formula, space group, system, theory, remark, calculated band gap [eV], observed
monoclinic AgZnPS2O2, C2, -, DFT-HSE06, -, 3.27, -
monoclinic ordered ZnGa0.5Al0.5, C2/m, "+2.4% equibiaxial strain in (001), other strain components zero", DFT-HSE06, doubtful: it relaxed to a cell whose proportions differ from the given one's by over 8%, 0.00, -
monoclinic CGeSi3, C2/m, -, DFT-r2SCAN, -, 0.00, -
Ag3AuSe6, P-1, -, HSE12, -, 0.00, -
Nb3Zr2W3, Immm, -, HISS, -, 0.00, -
monoclinic C4H12Ag2N4O8Pt, P21/c, 2 GPa, r²SCAN+D3(BJ), -, 1.43, -
orthorhombic Mg2PN3, Cmc21, under biaxial strain of +2.4% in the (100) plane, DD-r²SCANH, -, 5.81, "unstrained Mg2PN3 (Cmc21): optical gap = 5.0 eV (at an unstated temperature, by diffuse reflectance spectroscopy)"
Zn5S3Se2, Cm, -, PBE0, -, 3.56, -
rhombohedral Pb3CdS3Se, R3m, -, DFT-r2SCAN, -, 0.90, -
monoclinic V3Ru2Fe2, C2/m, all spins aligned parallel, DFT-PBEsol, -, 0.00, -
tetragonal Pt5NiPdSi2, I-4m2, "+1% equibiaxial strain in (001), other strain components zero", rMS-RPBEl, -, 0.00, -
tetragonal CrIr5As, P4/mmm, -, WC, -, 0.00, -
monoclinic As2SeOBr2, Pm, -, HSE06+D3, -, 2.05, -
tetragonal TiCo2P2, I4/mmm, in the ZrCo2P2 lattice, DFT-r2SCAN, -, 0.00, -
monoclinic Zr2NiS4, Cm, -, TPSS, doubtful: the gap is so narrow that the bands may be crossed or inverted, 0.08, -
orthorhombic GeSn6C, Amm2, -, DFT-HSE06, -, 0.00, -
orthorhombic La2Ni2Au, Cmmm, under biaxial strain of -2.4% in the (001) plane, DFT-PBEsol, -, 0.00, -
tetragonal V3Cr5, P4/mmm, "+2% equibiaxial strain in (110), other strain components zero", DFT-r2SCAN, -, 0.00, -
monoclinic P2S3 (diphosphorus trisulfide), P21/c, in the As2S3 lattice, rev-vdW-DF2, -, 1.87, -
hexagonal UZnGa, P63/mmc, -, TM, -, 0.00, -
monoclinic V2RuIrRh8, C2/m, shear strain of +1.2% between the [100] and [010] directions, DFT-HSE06, -, 0.00, -
D019 Fe3Ga, P63/mmc, spins 120° order, DFT-HSE06, -, 0.00, -
Co2RhNi2Al5, Amm2, -0.5% biaxial strain in the (010) plane, DFT-r2SCAN, -, 0.00, -
MnRu2PdCo2, P4mm, -, DFT-PBEsol, not the ground state, 0.00, -
triclinic C5H5N3S, P-1, -, DD-r²SCANH, -, 4.49, -
Nb2Mo5, I4/mmm, -1.6% uniaxial strain along [110], DFT-HSE06, -, 0.00, -
orthorhombic MgAgZn2S4, Ama2, -, r²SCAN+SOC, -, 0.00, -
tetragonal MnNi5Ga4, P4/mmm, 10 GPa, SOGGA, -, 0.00, -
trigonal MgLuNi2P2, P-3m1, -, OFR2, -, 0.00, -
rhombohedral Pb2GeCl6, R-3m, -, DFT-HSE06, -, 3.27, -
C8H16N2O8S2, P-1, -1.5% uniaxial strain along [001], HISS, -, 5.42, -
HfZrS2Te2, -, "2D sheet, uniaxial strain of +1.5% in the sheet plane, transverse to the shortest primitive vector", r²SCAN+rVV10, -, 0.00, -